| formula | symmetry | system | method | result | measured |
|---|---|---|---|---|---|
| ferrite (Fe) | - | - | WC | DOS within ~0.4 eV of E$_{F}$ 0.908 states/eV per atom; spin polarisation near the Fermi level 36.26 %; highest spin moment of any atom 2.188 μ_B | ordered moment 2.18 μB (for Fe, net of 3d and 4s parts, neutron diffraction) |
| CoPt2Ni2 | R3m | - | PET-OMat-S (machine-learned potential) | stiffness matrix element C44 78.01 GPa; ν$_{H}$ 0.305; polycrystalline longitudinal elastic wave velocity v$_{l}$ 4.844 km/s; aggregate shear-wave velocity V$_{S}$ 2.564 km/s; θ$_{D}$ from elastic constants 362.4 K | - |
| LaYRh2As2 | Pmm2 | 2 + 2 superlattice | vdW-DF2 | DOS within ~0.4 eV of E$_{F}$ 0.596 states/eV per atom | - |
| Bi$_{2}$SeTe$_{2}$ | - | 2D sheet, 180°-twisted bilayer, Te-on-Te stacking | r2SCAN meta-GGA | CBM depth below vacuum 4.40 eV | - |
| CoNiGeSi | Pm | - | DFT (PBEsol) | DOS within ~0.4 eV of E$_{F}$ 0.382 states/eV per atom | - |
| Zn4S2TeSe | P-4m2 | 2 + 2 superlattice | PET-OMat-S (machine-learned potential) | ΔH$_{f}$ -0.67 eV per atom | - |
| CuTaO$_{3}$ | R$\bar{3}$c | - | DFT (PBEsol) | bulk modulus 237 GPa | - |
| Sr$_{2}$TiRuO$_{6}$ | P4/mmm | - | TPSS | calculated E$_{gap}$ 0.00 eV | - |
| CdMg3Se2S2 | Cm | 1 + 1 superlattice | PBE+D3(BJ) | calculated E$_{gap}$ 2.25 eV | - |
| CsKSn$_{2}$P$_{2}$ | P3m1 | 1/1 superlattice | r2SCAN meta-GGA | mean atomic volume 31.7 Å³ per atom | - |
| Fe2MnCoPd2Ni2 | Pmmm | 2 + 2 superlattice | DFT (PBEsol) | Mn–neighbour distance averaged over the 12 closest atoms 2.580 Å | - |
| WS$_{2}$ | P6$_{3}$/mmc | - | PBE+D3(BJ) | mean atomic volume 17.4 Å³ per atom | volume 17.68 Å³/atom (diffraction) |